Simulation summary

NbTaScYO$_8$ (P2, #3) by SevenNet-0 (machine-learned potential) => formation energy from the elements -3.17 eV/atom
AlGa$_2$InAs$_4$ (P$\bar{4}$m2, #115), $\mathrm{Ti_{In}}$, 1 of 4 replaced by HSE06 (remark: doubtful) => calculated largest E$_g$ near the Fermi energy 1.392 eV
marcasite-type osmium diphosphide(010) surface (Pnnm, #58), 11.8 Å thick layer by LDA => calculated direct band gap 0.577 eV
Nb$_2$S$_3$Se (P$\bar{6}$m2, #187), $\mathrm{Va_{S}}^{0}$ (site 2 of 3), 36-atom simulation cell, with respect to the elemental phases by PBE+D3(BJ) => E$_f$ 2.66 eV
cubic diamond (carbon) by PBE0@PBE => calculated E$_g$ 5.89 eV [expt.: band gap 5.5 eV (diamond, 300 K)]
GaInPSb(11$\bar{2}$0) surface (P3m1, #156), 6.3 Å thick layer by PET-OMAD-S (machine-learned potential) => surface energy γ 0.36 J m-2
ferroelectric LN (R3c, #161) by PBEsol => average volume per atom 10.5 Å³/atom [expt.: volume 10.62 Å³/atom (293 K, diffraction)]
GeSi$_7$ (Pm, #6), $\mathrm{Va_{Si}}^{0}$ (site 3 of 7), 32 atoms/cell by PBEsol (remark: doubtful) => M$_{tot}$ per cell 0.167 μB, maximum local spin moment 0.031 μB
B1 hafnium mononitride, $\mathrm{N_{i}}^{0}$, 32-atom simulation cell, Hf-rich chemical potentials by PBEsol (remark: doubtful) => E$_f$ 6.73 eV
WSeTe (Pnma), sheet, 2 layers by PBE+D3(BJ) => mean nearest-neighbour distance 2.597 Å, out-of-plane distance between the outermost atoms 10.59 Å, average interlayer spacing 6.790 Å
W$_2$TaHfO$_8$ (P$\bar{1}$, #2) by PBEsol => Ta–neighbour distance averaged over the 6 closest atoms 2.038 Å
TiHfSi$_2$, (100)-oriented film, ca. 7 Å thick, in the ordered crystal's own setting by PBEsol => DOS near E$_F$ (about ±0.2 eV) 0.598 states/eV per atom